First-principles data

Q: What does DFT-r2SCAN give for CoSc$_{4}$Sb [C2/c]?
A: The magnetisation is 0.027 T and the spin polarisation at Fermi level is -35 %.

Q: What does DFT-r2SCAN give for NiFe$_{2}$Si [F$\bar{4}$3m]?
A: The magnetisation is 1.42 T and the spin polarisation at Fermi level is -20 %.
As measured, it has a saturation moment per atom of 1.025 μB (inverse Heusler, Hg2CuTi type, SQUID magnetometry).

Task: estimate the DFT-r2SCAN result for Na3LaU2S6 [C2/m].
Answer: magnetisation 0.24 T

Task: estimate the DFT-r2SCAN result for GaRh$_{4}$Ni$_{4}$ [I4/mmm].
Answer: magnetisation 0.45 T and spin polarisation at Fermi level -23 %

Q: What does r2SCAN+rVV10 give for C$_{26}$H$_{24}$Br$_{2}$CuN$_{4}$O$_{8}$ [P$\bar{1}$]?
A: The magnetisation is 0.017 T.

Q: What does r2SCAN+U give for MnF$_{3}$ (manganic fluoride) [P321]?
A: The magnetisation is 0.99 T.

Q: What does DFT-r2SCAN give for Zn$_{2}$Ni$_{2}$Sr$_{3}$P$_{4}$ [P$\bar{3}$m1]?
A: The magnetisation is 0.016 T and the spin polarisation at Fermi level is -37 %.

Q: What does r2SCAN+U give for Ra2AmWO6 [Fm-3m]?
A: The magnetisation is 0.51 T and the spin polarisation at Fermi level is 100 %.

Q: What does r2SCAN+rVV10 give for PuNaTe$_{2}$ [R$\bar{3}$m]?
A: The magnetisation is 0.45 T and the spin polarisation at Fermi level is 100 %.

Task: estimate the DFT-r2SCAN result for CrRu2Ir [P4/mmm].
Answer: magnetisation 0.16 T and spin polarisation at Fermi level 12 %

Q: What does DFT-r2SCAN give for SnPt$_{5}$Mn [P4/mmm]?
A: The magnetisation is 0.43 T and the spin polarisation at Fermi level is 12 %.

Q: What does DFT-r2SCAN give for Ba$_{3}$GdB$_{3}$O$_{9}$ [R$\bar{3}$]?
A: The magnetisation is 0.35 T.